DFT results

| compound | symmetry | case | functional | remark | result | measured |
|---|---|---|---|---|---|---|
| B4Al4NP7 | Cm, no. 8 | - | PBE+D3(BJ) | - | V/N 14 Å^3/atom | - |
| AuLi2Ge | F-43m, no. 216 | [001] axis strained by +1.6%, remaining dimensions unchanged | RPBE | - | density of states within about 0.2 eV of the Fermi energy 0.259 states/eV per atom; mean Fermi speed 9.638 10⁵ m/s | - |
| CeRu2Si2 | I4/mmm | -1.5% biaxial strain in the (001) plane | PBE | - | V/N 17 Å^3/atom | unstrained CeRu2Si2 (I4/mmm): volume = 17.15 Å³/atom (diffraction) |
| geikielite (MgTiO3) | R-3 | on the lattice of MgGeO3 | PET-MAD-S 1.6 (machine-learned potential) | - | stiffness matrix element C44 100.5 GPa; VRH Poisson's ratio 0.298; longitudinal acoustic velocity (polycrystalline average) 9.259 km/s; shear sound speed (polycrystalline) 4.966 km/s; Debye temperature from elastic wave velocities 773.9 K | unstrained MgTiO3 (R-3): Debye temperature = 687 K (from elastic constants, from the density and sound velocities measured by Liebermann); unstrained MgTiO3 (ilmenite structure, R-3): longitudinal speed of sound = 8.38 km/s (polycrystal), transverse speed of sound = 4.49 km/s (polycrystal) |
| PdPtMn2 | Pmmm, no. 47 | under uniaxial strain of +2.4% in the [100] direction | PBE | - | largest on-site spin moment 3.806 μ_B | unstrained PdPtMn2 (L1_0 (CuAu-I type), Pt/Pd disordered, P4/mmm): ordered moment = 4.093 μB (for Mn, 296 K, neutron powder diffraction) |
| W2Co2CS | Pmn21 | +2% uniaxial strain along [010] | PW91 | - | density of states within about 0.4 eV of the Fermi energy 0.598 states/eV per atom | - |
| rock-salt CrN | - | - | PBEsol | not the ground state | stiffness matrix element C12 105.7 GPa; stiffness matrix element C44 68.90 GPa; largest on-site spin moment 1.737 μ_B; VRH Poisson's ratio 0.303; longitudinal acoustic velocity (polycrystalline average) 7.362 km/s; shear sound speed (polycrystalline) 3.917 km/s | ordered moment = 2.4 μB (for Cr, in the orthorhombic phase below the Néel point, by neutron diffraction); CrN (Fm-3m): Poisson's ratio = 0.22 (film) |
| TiGeSi | F222 | - | PET-OMat-S (machine-learned potential) | - | V/N 15 Å^3/atom | - |